formula & space group & case & lab value & functional & remark & result \\
\hline
Hf2Zr4FeSn2 & Amm2 & - & - & rVV10 & - & density of electronic states g(E) within roughly 0.2 eV on either side of the Fermi level 1.074 states/eV per atom \\
La2Fe2CoPtB4 & C222 & uniaxially strained by +0.75% along [001] & - & hybrid DFT (HSE06) & - & density of electronic states g(E) within roughly 0.2 eV on either side of the Fermi level 0.271 states/eV per atom; strain energy 0.801 meV per atom; uniaxial stress (+ tensile, − compressive) 2.396 GPa \\
manganese distannide (MnSn2) & I4/mcm & (110) plane strained biaxially by +2.4%, remaining dimensions unchanged & unstrained MnSn2 (I4/mcm): ordered moment 2.33 μB (for Mn, neutron diffraction) & DFT (r2SCAN) & - & density of electronic states g(E) within roughly 0.2 eV on either side of the Fermi level 0.575 states/eV per atom; degree of spin polarisation around EF -30.36 %; highest spin moment of any atom 3.798 μB; strain energy 9.483 meV per atom; ⟨σ∥⟩ (tension positive) 2.796 GPa \\
aluminum diboride (AlB2) & P6/mmm & - & - & WC & - & density of electronic states g(E) within roughly 0.2 eV on either side of the Fermi level 0.124 states/eV per atom \\
Co2CuSn4 & C2/m & - & - & hybrid DFT (HSE06) & - & density of electronic states g(E) within roughly 0.2 eV on either side of the Fermi level 0.479 states/eV per atom \\
Sc2Mn2Ga2C & C2/m & -1.6% biaxial strain in the (001) plane & - & DFT (r2SCAN) & - & density of electronic states g(E) within roughly 0.2 eV on either side of the Fermi level 0.498 states/eV per atom; strain energy 6.781 meV per atom; ⟨σ∥⟩ (tension positive) -4.751 GPa \\
Mn3Pt & Pm-3n & spins parallel & - & DFT-PBEsol & doubtful: the average over energy may be far from the value at the Fermi level itself, and can even change the other way & density of electronic states g(E) within roughly 0.2 eV on either side of the Fermi level 1.451 states/eV per atom \\
Al3Cu4 & I4/mmm & with the lattice vectors of Ti3Cu4 & - & DFT-PBEsol & - & density of electronic states g(E) within roughly 0.2 eV on either side of the Fermi level 0.190 states/eV per atom \\
VMo5Si2 & P-4m2 & on the lattice of VMo5Ge2 & - & TM & - & density of electronic states g(E) within roughly 0.2 eV on either side of the Fermi level 0.510 states/eV per atom \\
MgSc2Ir & P4/mmm & - & - & mBEEF & - & density of electronic states g(E) within roughly 0.2 eV on either side of the Fermi level 0.543 states/eV per atom; Fermi velocity averaged over the Fermi surface 4.211 10⁵ m/s \\
Fe6BSi2 & P-62m & - & - & hybrid DFT (HSE06) & - & density of electronic states g(E) within roughly 0.2 eV on either side of the Fermi level 0.291 states/eV per atom; degree of spin polarisation around EF -37.94 %; highest spin moment of any atom 2.735 μB \\
Ta3Co5 & Cmmm & pressurized to 8 GPa & - & SG4 & - & density of electronic states g(E) within roughly 0.2 eV on either side of the Fermi level 0.892 states/eV per atom \\
SrCaIrPtSn4 & Amm2 & +0.5% biaxial strain parallel to (001) & - & HISS & - & density of electronic states g(E) within roughly 0.2 eV on either side of the Fermi level 0.288 states/eV per atom; strain energy 0.786 meV per atom; ⟨σ∥⟩ (tension positive) 1.009 GPa \\
ReIr3 & P63/mmc & - & - & OFR2 & doubtful & density of electronic states g(E) within roughly 0.2 eV on either side of the Fermi level 0.797 states/eV per atom \\
IrPtNi2Al4 & I4mm & +3% axial strain along [110] at fixed cross-section & - & DFT (r2SCAN) & - & density of electronic states g(E) within roughly 0.2 eV on either side of the Fermi level 0.451 states/eV per atom; strain energy 7.973 meV per atom; uniaxial stress (+ tensile, − compressive) 6.232 GPa \\
Ge2S3Te & P3m1 & - & - & v2-sregTM & - & density of electronic states g(E) within roughly 0.2 eV on either side of the Fermi level 0.364 states/eV per atom \\
nickel disulfide (NiS2) & P63mc & uniaxially strained by -3.6% along [11-20] & - & HISS & - & density of electronic states g(E) within roughly 0.2 eV on either side of the Fermi level 0.132 states/eV per atom \\
Ta2Se3 & P21/m & +1.5% biaxial strain in the (100) plane, other dimensions held & - & hybrid DFT (HSE06) & - & density of electronic states g(E) within roughly 0.2 eV on either side of the Fermi level 0.283 states/eV per atom; strain energy 4.809 meV per atom; ⟨σ∥⟩ (tension positive) 2.580 GPa \\
Y2NiAl4Ge2 & I4/mmm & (110) plane strained biaxially by -3.6%, remaining dimensions unchanged & - & MS-B86bl & doubtful & density of electronic states g(E) within roughly 0.2 eV on either side of the Fermi level 0.333 states/eV per atom \\
θ-TaN & P-6m2 & +2.25% shear strain between [1-100] and [11-20] & - & hybrid DFT (HSE06) & - & density of electronic states g(E) within roughly 0.2 eV on either side of the Fermi level 0.018 states/eV per atom; strain energy 4.091 meV per atom; shearing stress (τ) 5.562 GPa \\
NbTi2O6 & P-31m & - & - & DFT-PBEsol & - & density of electronic states g(E) within roughly 0.2 eV on either side of the Fermi level 0.675 states/eV per atom; degree of spin polarisation around EF 18.04 %; highest spin moment of any atom 0.119 μB \\
EuNi4Sb2 & R-3m & - & - & hybrid DFT (HSE06) & - & density of electronic states g(E) within roughly 0.2 eV on either side of the Fermi level 0.333 states/eV per atom; degree of spin polarisation around EF -2.04 %; highest spin moment of any atom 6.949 μB \\
EuCuBi & P63/mmc & - & - & PBEsol+SOC & doubtful: the average over energy may be far from the value at the Fermi level itself, and can even change the other way & density of electronic states g(E) within roughly 0.2 eV on either side of the Fermi level 1.462 states/eV per atom \\
Nb8Cu & I4/mmm & - & - & DFT (r2SCAN) & - & density of electronic states g(E) within roughly 0.2 eV on either side of the Fermi level 0.998 states/eV per atom \\
Sc4Ni & I4/m & - & - & DFT-PBEsol & - & density of electronic states g(E) within roughly 0.2 eV on either side of the Fermi level 1.251 states/eV per atom \\
BaCd3O4 & Cmmm & - & - & r2SCAN+rVV10 & - & density of electronic states g(E) within roughly 0.2 eV on either side of the Fermi level 0.084 states/eV per atom \\
Mn5Os & Amm2 & - & - & hybrid DFT (HSE06) & - & density of electronic states g(E) within roughly 0.2 eV on either side of the Fermi level 0.710 states/eV per atom \\
Pd2InBi3 & Amm2 & - & - & DFT (r2SCAN) & - & density of electronic states g(E) within roughly 0.2 eV on either side of the Fermi level 0.493 states/eV per atom \\
Zr3NbFe2 & P4/mmm & on the lattice of Ti3NbFe2 & - & r2SCAN+rVV10 & - & density of electronic states g(E) within roughly 0.2 eV on either side of the Fermi level 0.524 states/eV per atom \\
NiZn2In & P63/mmc & with the lattice vectors of NiZn2Al & - & vdW-DF-cx & - & density of electronic states g(E) within roughly 0.2 eV on either side of the Fermi level 0.233 states/eV per atom \\
Ta3Sb4 & I4/mmm & - & - & MS-B86bl & - & density of electronic states g(E) within roughly 0.2 eV on either side of the Fermi level 0.438 states/eV per atom \\
MgLaNi2Bi2 & P-3m1 & - & - & SCAN & - & density of electronic states g(E) within roughly 0.2 eV on either side of the Fermi level 0.530 states/eV per atom \\